bismuth selenoiodide [#62], (010) slab, t$_{film}$ = 6.3 Å by PBE → ionisation energy 5.53 eV [experimental value: BiSeI (Pnma): ionisation energy = 6.3 eV (approximate; BiOI contamination observed on sample surface)]
LiAsSe$_2$ [#9], (010) slab, t$_{film}$ = 5.4 Å by PBEsol → γ$_{surf}$ 0.16 J m-2
SnPb$_5$Cd$_2$Se$_2$Te$_6$ [#69] by MACE-MPA-0 (machine-learned potential) → E$_f$ -0.41 eV per atom
In5P2As3 [R3m], (11-20) surface, 4.3 Å film by PBE → γ$_{surf}$ 0.39 J m-2
hcp Re [P63/mmc] by PBE → mean density of states in a window of roughly ±0.4 eV centred on E$_F$ 0.826 states/eV per atom
Pt$_3$Bi$_2$S$_2$ [#199], boron dopant on a sulfur site (BS), 1 in every 8 substituted by revPBE → mean density of states in a window of roughly ±0.4 eV centred on E$_F$ 0.282 states/eV per atom
PbGe$_{11}$ [#156], aluminum dopant on a lead site (AlPb), 1 in every 4 substituted by optB86b-vdW → mean density of states in a window of roughly ±0.4 eV centred on E$_F$ 0.102 states/eV per atom
YSc$_2$In$_2$N$_5$ [#8] by AM05 → computed largest spacing between adjacent energy levels near the Fermi level 1.138 eV, computed occupied-unoccupied gap 1.138 eV
Na$_3$WN$_3$ [#9] by LAK (remark: doubtful: it includes the strain energy of another functional's geometry) → E$_f$ -0.67 eV per atom [experimental value: formation enthalpy = -358.7 kJ/mol (high-temperature calorimetry)]
Mg3Pb3S5Se [P3m1], Bi substituting for Pb (site 3 of 3), 1 in 12 by PBEsol → lattice parameter a 3.901 angstrom, lattice constant c 19.91 angstrom, average distance from the dopant site to its 6 nearest neighbors 2.903 angstrom, change in average atomic volume -0.324 %
AuAlGa [#216], (110) slab, t$_{film}$ = 4.3 Å by PBEsol → vacuum work function 4.55 eV
δ-Ni2Al3 [P-3m1], (10-10) surface, 10.5 Å film by vdW-DF-C09 → mean density of states in a window of roughly ±0.2 eV centred on E$_F$ 0.420 states/eV per atom
YAlGaN$_3$ [#9] by PBEsol → volumetric mass density 4.952 g/cc, average nearest-neighbor distance 1.957 angstrom, lattice parameter a 10.18 angstrom, lattice parameter b 5.808 angstrom, lattice constant c 5.163 angstrom, angle β between the conventional lattice vectors a and c 90.03 deg
NbW$_2$MoSe$_8$ [#25], neutral selenium on the tungsten site (SeW) (site 2 of 2), 24-atom supercell, referenced to the pure elements by PBE+D3(BJ) → E$_{form}$ 4.67 eV
NiPt$_3$Si$_4$ [#6], arsenic dopant on a silicon site (AsSi) (next to 1 Ni, 5 Pt and 2 Si), with 25% arsenic by r2SCAN → lattice parameter a 5.619 angstrom, lattice parameter b 3.573 angstrom, lattice constant c 5.948 angstrom, average distance from the dopant site to its 8 nearest neighbors 2.655 angstrom, change in average atomic volume 4.248 %
ordered Mg$_{0.5}$Zn$_{0.5}$Se [#160] by PBE+D3(BJ) → computed largest spacing between adjacent energy levels near the Fermi level 1.731 eV, computed occupied-unoccupied gap 1.731 eV
ordered Ga$_{0.6}$Al$_{0.4}$As$_{0.2}$Sb$_{0.8}$ [#8], (010) slab, t$_{film}$ = 4.3 Å by SevenNet-0 (machine-learned potential) → γ$_{surf}$ 0.33 J m-2
Ti2N2O [Cmc21], (110) surface, 10.3 Å film by PBE (remark: doubtful: it includes the strain energy of another functional's geometry) → γ$_{surf}$ 1.13 J m-2
InGa2AlSbAs3 [Cm] by PBEsol (remark: doubtful: it includes the strain energy of another functional's geometry) → E$_f$ -0.24 eV per atom
purple plague (Al$_2$Au) [#225], (111) slab, t$_{film}$ = 10.4 Å by PBEsol → vacuum work function 4.27 eV
As2Se3 [C2/m], sheet, 3 layers by PBEsol+D3 → computed E$_g$ (direct) 0.707 eV [experimental value: bulk As2Se3 (phase not stated): smallest direct gap = 2.2 eV (single crystal, optical absorption and photoconduction)]
ordered Cd$_{0.75}$Zn$_{0.25}$S$_{0.5}$Te$_{0.5}$ [#35] by r2SCAN → bulk modulus K 51 GPa
boron nitride [#187] by rev-vdW-DF2 → E$_f$ -1.35 eV per atom [experimental value: BN (phase not stated): formation enthalpy = -254.4 kJ/mol (298 K)]
Sb$_6$SSe$_4$Te$_4$ [#8] by r²SCAN+D3(BJ) → E$_f$ -0.22 eV per atom
SrMg$_2$ Laves phase by r2SCAN → mean density of states in a window of roughly ±0.4 eV centred on E$_F$ 0.661 states/eV per atom
alpha-tungsten trioxide [#130], neutral hydrogen interstitial defect (H$_{i}$), 32-atom supercell, W-rich conditions by r²SCAN+rVV10 → E$_{form}$ -0.29 eV
Pt$_2$NiPdSi$_4$ [#6] by RPBE → volume per atom 14.8 Å³ per atom
Bi2S2BrCl [Pmn21] by PBE+D3(BJ) → E$_f$ -0.76 eV per atom
W$_3$Ru$_3$AlSi$_2$ [#189] by PBEsol → computed band gap 0.00 eV
InGa$_4$AlN$_6$ [#8], (010) slab, t$_{film}$ = 14.7 Å by LDA → CBM depth below vacuum 4.43 eV
HfSSe [#156], neutral selenium vacancy (VSe), 27-atom simulation cell by PBE+D3(BJ) → mean outward displacement of first-shell atoms from the defect site 0.296 angstrom, largest atomic shift in the host crystal 0.296 angstrom
PtPdGeSi [#31], (100) slab, t$_{film}$ = 7.1 Å by PW91 → vacuum work function 4.73 eV